Ru2PtAl3 (Cmmm), at 3 GPa by PET-OMAD-S (machine-learned potential) (remark: without LO-TO splitting) → highest zone-center phonon 358 cm⁻¹
Ti2Co (I4/mmm), at 2 GPa by HISS (remark: without LO-TO splitting) → highest zone-center phonon 352 cm⁻¹
MgZnAl (Imma) by DFT (PBEsol) (remark: without LO-TO splitting) → highest zone-center phonon 369 cm⁻¹
gallium(III) selenide (Ga2Se3) (Pnma), on the lattice of Sb2Se3 by r2SCAN+rVV10 (remark: without LO-TO splitting) → highest zone-center phonon 323 cm⁻¹
Ir2RhAg (Pmm2) by DFT (PBEsol) (remark: without LO-TO splitting) → highest zone-center phonon 220 cm⁻¹
gallium vanadate (GaVO4) (Cmcm) by DFT (PBEsol) (remark: without LO-TO splitting) → highest zone-center phonon 950 cm⁻¹
ZrAl2Si (I4/mmm) by DFT (PBEsol) (remark: without LO-TO splitting) → highest zone-center phonon 337 cm⁻¹
Sn2As2STe4 (P-3m1) by rVV10 (remark: without LO-TO splitting) → highest zone-center phonon 192 cm⁻¹
Mg3Cd3S4Te2 (P3m1) by MACE-MPA-0 (machine-learned potential) (remark: without LO-TO splitting) → highest zone-center phonon 341 cm⁻¹
ordered HgGe0.5Si0.5As2 (I-4), +1% uniaxial strain along [001] by r2SCAN meta-GGA (remark: without LO-TO splitting) → highest zone-center phonon 363 cm⁻¹
Hg2Zn4TeSSe4 (C2), +1.2% shear strain between [100] and [010] by DFT (PBEsol) (remark: without LO-TO splitting) → highest zone-center phonon 291 cm⁻¹
BaNi3Ga2 (P6/mmm) by BEEF-vdW (remark: without LO-TO splitting) → highest zone-center phonon 235 cm⁻¹
LuZn2In (Fm-3m) by HSE06 hybrid DFT (remark: without LO-TO splitting) → highest zone-center phonon 148 cm⁻¹
A15 V3Al, +1.5% uniaxial strain along [110] by DFT (PBEsol) (remark: doubtful: the cells may differ in a second way, such as a distortion that only some of them made, so their differences needn't come from the stated change; without LO-TO splitting) → highest zone-center phonon 366 cm⁻¹
arsenic triselenide (As2Se3) (C2/m), +1.5% uniaxial strain along [100] by HSE06+D3(BJ) (remark: without LO-TO splitting) → highest zone-center phonon 263 cm⁻¹
CaRhP (P6_3/mmc) by DFT (PBEsol) (remark: without LO-TO splitting) → highest zone-center phonon 369 cm⁻¹
ZrPdCu4 (F-43m) by EAM (force field) (remark: without LO-TO splitting) → highest zone-center phonon 376 cm⁻¹
LaPdCu2 (R3m) by r2SCAN meta-GGA (remark: without LO-TO splitting) → highest zone-center phonon 216 cm⁻¹
In2SeCl4 (I4/mmm) by PET-OMat-S (machine-learned potential) (remark: without LO-TO splitting) → highest zone-center phonon 250 cm⁻¹
HfW2O8 (P-3m1), +1.6% biaxial strain in the (0001) plane, other dimensions held by r2SCAN+D3(BJ) (remark: without LO-TO splitting) → highest zone-center phonon 1041 cm⁻¹
CuAu-ordered copper indium sulfide (P-4m2), +2% biaxial strain in the (100) plane by DFT (PBEsol) (remark: without LO-TO splitting) → highest zone-center phonon 295 cm⁻¹; vs expt.: unstrained CuInS2 (I-42d): highest zone-centre phonon = 328 cm⁻¹ (infrared spectroscopy)
RbYIn2Cl6 (R3) by SevenNet-0 (machine-learned potential) (remark: without LO-TO splitting) → highest zone-center phonon 249 cm⁻¹
ZrTaSi (I4/mmm), +3% shear strain between [001] and [100] by DFT (PBEsol) (remark: without LO-TO splitting) → highest zone-center phonon 356 cm⁻¹
Ga5P4Sb (I-4m2), on the lattice of Ga5As4Sb by HSE06 hybrid DFT (remark: without LO-TO splitting) → highest zone-center phonon 345 cm⁻¹
HfSSe (P-3m1) by r2SCAN+rVV10 (remark: without LO-TO splitting) → highest zone-center phonon 320 cm⁻¹
SrAg2Se2 (P-3m1) by HSE06 hybrid DFT (remark: without LO-TO splitting) → highest zone-center phonon 160 cm⁻¹
Ga3AlAs4 (P3m1) by DFT (PBEsol) (remark: without LO-TO splitting) → highest zone-center phonon 364 cm⁻¹
Ru5Si (Cmmm) by DFT (PBEsol) (remark: without LO-TO splitting) → highest zone-center phonon 273 cm⁻¹
InBNP (P3m1), at 5 GPa by r2SCAN meta-GGA (remark: without LO-TO splitting) → highest zone-center phonon 945 cm⁻¹
ordered Mg0.5Hg0.5S (I-42d) by PBEsol+D3(BJ) (remark: without LO-TO splitting) → highest zone-center phonon 384 cm⁻¹
Y2RhAgAl4 (Amm2) by PET-OMAD-S (machine-learned potential) (remark: without LO-TO splitting) → highest zone-center phonon 364 cm⁻¹
Ti4Cd3Hg (I4/mmm) by HSE06 hybrid DFT (remark: without LO-TO splitting) → highest zone-center phonon 224 cm⁻¹